formula  space group  system  method  remark  calculated band gap [eV]  measured
ordered Sn0.25Si0.75SbS  P1  constrained to the SnSi3As4S4 lattice  M06-HF  -  4.68  -
Ni2Au2Sn3  Amm2  -  HSE06  -  0.00  -
Li2InNiF8  Cmmm  pressure: 9 GPa  HSE06  -  3.35  -
Ba2CuO2F2  I4/mmm  pressure: 8 GPa  HSE06  -  0.00  -
Mo3NbW2Ag2  Pmm2  pressure: 3 GPa  HSE06  doubtful: it relaxed to a cell whose proportions differ from the given one's by over 8%  0.00  -
TiCu5  F-43m  +1.5% [110] uniaxial strain, lateral dimensions fixed  HSE06  -  0.00  -
Rb2LiMnH6  P-3m1  -  HSE06  -  2.86  -
CoCu2Al3  P-3m1  on the lattice of PtCu2Al3  LDA (VWN)  -  0.00  -
MoAu5  P2/m  -0.8% biaxial strain in the (001) plane  HISS  -  0.00  -
SnHgSe2  P3m1  -  LDA  -  0.00  -
Hf3AuN  Pm-3m  (110) in-plane biaxial strain of +1%  HSE06  -  0.00  -
Ba2SrZn3In9  Fmm2  -  HSE06  -  0.00  -
Zn3S2Se  R3m  -  HSE12s  -  2.89  -
BaHfSb2O8  C2/m  (001) in-plane biaxial strain of +1.5%  r2SCAN  -  3.03  -
Pb3CdTe4  R-3m  (0001) in-plane biaxial strain of +1.2%  HSE12+SOC  -  0.58  -
Mg2HfGeO6  R3  R3-type order, 54% pairs of dissimilar atoms  r2SCAN  -  4.18  -
Cu3Se2  R32  pressure: 12 GPa  OFR2  -  0.00  -
Hf3TiO8  Pmmm  at 4.5 GPa  r2SCAN  -  2.08  -
hexagonal Al4SiC4  -  (0001) in-plane biaxial strain of -3%  HSE06  -  1.85  unstrained Al4SiC4 (hexagonal wurtzite-type Al4SiC4, P63mc): band gap = 2.5 eV (phase modulated spectroscopic ellipsometry)
delafossite PdCoO2  R-3m  -  r2SCAN  -  0.00  band gap = 0 eV (a metal, no gap)
MnCo2Sn  Fm-3m  +2% uniaxial strain along [110]  PBEsol+DMFT  -  0.00  -
Ca3TaO6  C2/m  -  rSCAN  -  0.00  -
ilmenite-type MgSnO3  R-3  -  SOGGA11  -  3.42  MgSnO3 (phase not stated): optical gap = 3.38 eV (film, direct allowed, spray-deposited from 1:1 Mg:Sn solution, annealed at 500 C, Tauc plot)
tellurium disulfide  P-3m1  -  r²SCAN-L  -  0.34  -